Calculated properties

Compound, Space group, System, Functional, Remark, Result, observed
In3TeSeS, P3m1, "neutral Se vacancy (site 2 of 2), 36-atom cell", HSE06+D3, -, theoretical max. energy gap near EF 0.853 eV; theoretical highest occupied to lowest unoccupied eigenvalue gap 0.853 eV, -
TlBa₂PCl₂, "P6̄m2, no. 187", "(112̄0) surface, 8.9 Å thick", WC, -, EA 2.40 eV, -
yttrium molybdenum nitride (YMoN₃), "P2₁/m, no. 11", "(010) surface, 7.3 Å thick", PET-OMat-S (machine-learned potential), -, surface energy σ 1.02 J m-2, -
Sn₃Zr₂S₃Se₇, "Cm, no. 8", "neutral missing sulfur atom (next to 1 Sn and 2 Zr), 30-site supercell", rVV10, -, density of states within about 0.4 eV of the Fermi energy 0.230 states/eV per atom, -
Sc-Fe-Al compound ScFe₄Al₈, "I4/mmm, no. 139", -, r2SCAN meta-GGA, -, density of states within about 0.4 eV of the Fermi energy 0.469 states/eV per atom; spin polarization near the Fermi level -35.04 %; largest on-site spin moment 1.956 μ_B, "ordered moment 1.23 μB (single crystal, for Fe, 8 K, single-crystal neutron diffraction)"
tungsten rhodium boride (W₃RhB₃), "Cmcm, no. 63", "neutral boron self-interstitial, 42-site supercell", HSE06 hybrid DFT, -, density of states within about 0.4 eV of the Fermi energy 0.292 states/eV per atom, -
indium chloride (InCl₃), -, "yttrium-for-indium substitution in a sheet, 1 in every 8 substituted", DFT (PBEsol), -, theoretical max. energy gap near EF 3.981 eV; theoretical highest occupied to lowest unoccupied eigenvalue gap 3.981 eV, -
silver indium sulfide (AgInS₂), "Pna2₁, no. 33", "(100) surface, 7.0 Å thick", vdW-DF2, doubtful: it includes the strain energy of another functional's geometry, surface energy σ 0.43 J m-2, -
Ta-W-Cr compound TaWCr₂, "Fm3̄m, no. 225", -, HSE06 hybrid DFT, -, density of states within about 0.2 eV of the Fermi energy 0.541 states/eV per atom; average vF 5.750 10⁵ m/s, -
RbCl2F, P4/mmm, "(110) surface, 16.8 Å film", DFT (PBEsol), -, theoretical min. direct gap 2.298 eV, -
La₈P₃NTe₄, "R3̄m, no. 166", "neutral antisite phosphorus on the tellurium sublattice (site 2 of 2), 32 atoms per supercell, pure elements as reference", DFT (PBEsol), -, formation enthalpy 0.43 eV, -
Pt-Ga compound Pt₃Ga, "I4/mcm, no. 140", "(101) surface, 4.5 Å thick", HSE06 hybrid DFT, doubtful: it includes the strain energy of another functional's geometry, surface energy σ 1.70 J m-2, -
magnesium lead iodide (MgPb₂I₆), "C2/m, no. 12", "freestanding sheet, 2 layers thick", HISS+SOC, -, theoretical min. direct gap 2.868 eV, -
ordered ZrTe₀.₅Se₀.₅, "Pmc2₁, no. 26", -, mBEEF, -, density of states within about 0.4 eV of the Fermi energy 0.403 states/eV per atom, -
Ca2AlF8, C2/m, "(100) surface, 4.4 Å film", r2SCAN meta-GGA, -, surface energy σ 0.71 J m-2, -
MoKPO₅Cl, "P4/nmm, no. 129", "(100) surface, 9.7 Å thick", DFT-LDA, -, EA 4.86 eV, -
indium nickel germanide (InNiGe), "F4̄3m, no. 216", "(110) surface, 8.4 Å thick", r2SCAN meta-GGA, -, surface energy σ 1.03 J m-2, -
Rh-Sn-Pb compound Rh₂Sn₃Pb, "Fmm2, no. 42", -, DFT (PBEsol), -, density of states within about 0.4 eV of the Fermi energy 0.438 states/eV per atom; formation energy referenced to the I4/mcm phases of RhSn₂ and RhPb₂ 13.25 meV/atom, -
Sc-Zr-Cu compound Sc₄ZrCu, "P4/mmm, no. 123", "neutral interstitial oxygen atom, 24 atoms per supercell, pure elements as reference", r²SCAN+rVV10, -, formation enthalpy -6.56 eV, -
LiCaCl3, R3c, "Sr substituting for Ca, 1 in 6", PBE0-1/3, -, theoretical max. energy gap near EF 8.531 eV; theoretical highest occupied to lowest unoccupied eigenvalue gap 8.531 eV, -
WV3Se8, -, "neutral Se vacancy (site 4 of 4) in a sheet, 36-atom cell, from the pure elements", DFT (PBEsol), -, formation enthalpy 1.58 eV, -
CuZn8, I4/mmm, "(110) surface, 11.4 Å film", HSE06 hybrid DFT, doubtful, density of states within about 0.2 eV of the Fermi energy 0.279 states/eV per atom, -
Sc2CuGa3, P3m1, "(11-20) surface, 8.4 Å film", DFT (PBEsol), -, density of states within about 0.2 eV of the Fermi energy 0.733 states/eV per atom, -
Ca-Mg-Pd compound Ca₂MgPd₂, "Immm, no. 71", -, r²SCAN+rVV10, doubtful: it includes the strain energy of another functional's geometry, enthalpy of formation -0.64 eV atom⁻¹, -